Simulation summary

[r2SCAN] Fe2Co3PdNi2 [Pmmm, orthorhombic]: cell volume per atom = 11.6 Å3/atom
[LDA] Ge2BiSbTe2Se3 [Cm, monoclinic]: cell volume per atom = 27.2 Å3/atom
[AM05] Ca2SbBr [P-6m2]: cell volume per atom = 37.3 Å3/atom
[PBE] LaGaO3 [I4/mcm]: cell volume per atom = 12.2 Å3/atom [measured: LaGaO3 (Pnma): volume = 11.78 Å³/atom (diffraction)]
[PET-OMAD-S+D3(BJ) (machine-learned potential)] InGaAlN3 [P3m1]: cell volume per atom = 12.2 Å3/atom
[RPBE] TaNbO5 [Pmn21, orthorhombic]: cell volume per atom = 14.5 Å3/atom
[PBEsol] Sr3Zn6SbAs5 [P31m, trigonal]: cell volume per atom = 22.6 Å3/atom
[PBEsol] Ag2InGaTe4 [I-4, tetragonal]: cell volume per atom = 31.4 Å3/atom
[PBE] hcp Ru [P63/mmc, hexagonal]: cell volume per atom = 13.8 Å3/atom [measured: volume = 13.55 Å³/atom (diffraction)]
[PBE] ZrTiO4 [C2/m, monoclinic]: cell volume per atom = 13.1 Å3/atom
[PBE] MgHgZnTe3 [P3m1, trigonal]: cell volume per atom = 34.0 Å3/atom
[PBEsol] Pb5Sb [R32, rhombohedral]: cell volume per atom = 29.3 Å3/atom